Computed values

Q: What does HSE06 hybrid DFT give for tetragonal Sn₁₅AlCd₇MoMg₈As₃₂ (No. 81)?
A: The calculated energy gap is 0.8 eV.

Task: estimate the r2SCAN meta-GGA result for YSn2Ge (Cmcm).
Answer: calculated energy gap 0.0 eV

Q: What does DD-r2SCANH with spin-orbit coupling give for orthorhombic SnZrCs₂Te₄ (No. 57)?
A: The calculated energy gap is 1.3 eV.

Task: estimate the HSE06 hybrid DFT result for orthorhombic Ga₂Ba₂Se₅ (No. 61).
Answer: calculated energy gap 2.7 eV

In the lab, Ga2ZnGeN4 (alloy, P63mc) shows a band gap of 3.02 eV.
Q: What does r2SCAN meta-GGA give for tetragonal Ga₂ZnGeN₄ (No. 82)?
A: The calculated energy gap is 2.0 eV.

Task: estimate the HSE06 hybrid DFT result for rhombohedral Zn₈Cd₇GdSbTe₇Se₈ (No. 160).
Answer: calculated energy gap 1.1 eV

Task: estimate the HSE06 hybrid DFT result for L21 GaTaFe₂.
Answer: calculated energy gap 1.8 eV

Q: What does HSE06 hybrid DFT give for tetragonal Ag₂Si₂O₅ (No. 140)?
A: The calculated energy gap is 3.0 eV.